DFT results

r2SCANh gives monoclinic TlLu7Ta8O32 (C2, no. 5) a theoretical VBM–CBM gap of 4.5 eV.
DFT-HSE06 predicts that CaSnF6 (Fm-3m) has a theoretical VBM–CBM gap of 8.1 eV.
When PdSe2 (layered pentagonal, Pbca) is measured, the band gap is 0.5 eV (optical transmission and reflection). DFT-r2SCAN gives monoclinic PdSe2 (C2/c, no. 15) a theoretical VBM–CBM gap of 0.1 eV.
In experiments on MgZn2O3 (alloy, P63mc), the band gap is 3.99 eV (film, optical transmission). evGW0 gives MgZn2O3 (Imm2) a theoretical VBM–CBM gap of 4.2 eV.
G0W0 with spin-orbit coupling predicts that triclinic Cd7Zn8SnSe8S8 (P1, no. 1) has a theoretical VBM–CBM gap of 1.5 eV.
G0W0 with spin-orbit coupling gives tetragonal Sr3MgTe4 (P4/mmm, no. 123) a theoretical VBM–CBM gap of 2.6 eV.
Measurements on In0.5Ga0.5N (alloy, wurtzite, P63mc) find a band gap of 1.75 eV (film, 295 K, optical absorption). G0W0 with spin-orbit coupling gives tetragonal InGaN2 (I-42d, no. 122) a theoretical VBM–CBM gap of 1.5 eV.
DFT-HSE06 gives ZnIn3AsSe4 (P1) a theoretical VBM–CBM gap of 1.7 eV.
r2SCANh predicts that BiZn8Ga15Ge8N32 (I-4) has a theoretical VBM–CBM gap of 1.5 eV.
DFT-HSE06 gives triclinic CrB11S12O54 (P1, no. 1) a theoretical VBM–CBM gap of 4.2 eV.
r2SCAN0 gives Al2Si2O7 (C2/c) a theoretical VBM–CBM gap of 8.6 eV.
DFT-HSE06 predicts that trigonal CaZn4S5 (P3m1, no. 156) has a theoretical VBM–CBM gap of 2.9 eV.
DD-r2SCANH with spin-orbit coupling predicts that Ag2MgSnSe4 (I-42m) has a theoretical VBM–CBM gap of 1.1 eV.
DFT-HSE06 gives monoclinic Y2Te4O11 (C2/c, no. 15) a theoretical VBM–CBM gap of 4.7 eV.
DFT-r2SCAN gives Mo6Co7 (R-3m) a theoretical VBM–CBM gap of 0.0 eV.
DFT-HSE06 gives orthorhombic Ca2AlVO5 (Ima2, no. 46) a theoretical VBM–CBM gap of 2.7 eV.